Computed values

Within r²SCAN+D3(BJ), Lu₄SiGe₃O₁₄ (space group R3̄m, #166) is found to have a calculated bandgap energy of 4.42 eV. Within HSE06 hybrid DFT, AlSiP (space group Cm, #8) is found to have a calculated bandgap energy of 1.74 eV. MgGe₄O₉ (space group C2, #5) was studied in HISS, where its calculated bandgap energy equals 6.04 eV. Within r²SCANh, TlAuScLi (space group F4̄3m, #216) is found to have a calculated bandgap energy of 0.55 eV. Within r2SCAN meta-GGA, Hf₂CdZnMg₂O₈ (space group Imm2, #44) is found to have a calculated bandgap energy of 3.62 eV. ScInAl2O6 (space group P-3m1) was studied in DFT-LDA, where its calculated bandgap energy equals 3.14 eV. Cs2SnSe3 (space group Cmcm) was studied in AM05, where its calculated bandgap energy equals 0.60 eV. WNaCs₂F₆ (space group Fm3̄m, #225) was studied in DFT (PBEsol), where its calculated bandgap energy equals 0.00 eV. GaHf₂Sb₃ (space group P4̄m2, #115) (at 1.5 GPa) was studied in r2SCAN meta-GGA, where its calculated bandgap energy equals 0.00 eV. hafnium diselenide (space group Pnma, #62) was studied in TASK, where its calculated bandgap energy equals 0.92 eV. As measured, HfSe2 (P-3m1) has a band gap of 1.1 eV. Within mBEEF, Zr₂NbC (space group Cmcm, #63) (+3% biaxial strain in (010), no Poisson relaxation) is found to have a calculated bandgap energy of 0.00 eV. Ti₂HgZnO₆ (space group R3, #146) (ε = +2.4% along [0001], all other strain components zero) was studied in HSEsol, where its calculated bandgap energy equals 3.74 eV. RbAsS₂ (space group Cc, #9) ((010) biaxial strain, ε = -1%) was studied in HSE06 hybrid DFT, where its calculated bandgap energy equals 2.80 eV. HfPt2Si2 (space group I4/mmm) (on the lattice of HfNi2Si2) was studied in optB88-vdW, where its calculated bandgap energy equals 0.00 eV. AgCuBa₂O₃ (space group Cm, #8) was studied in HSE06 hybrid DFT, where its calculated bandgap energy equals 3.19 eV. InYAgNaI₆ (space group R3, #146) ((0001) biaxial strain, ε = -1%) was studied in r2SCAN meta-GGA, where its calculated bandgap energy equals 2.66 eV.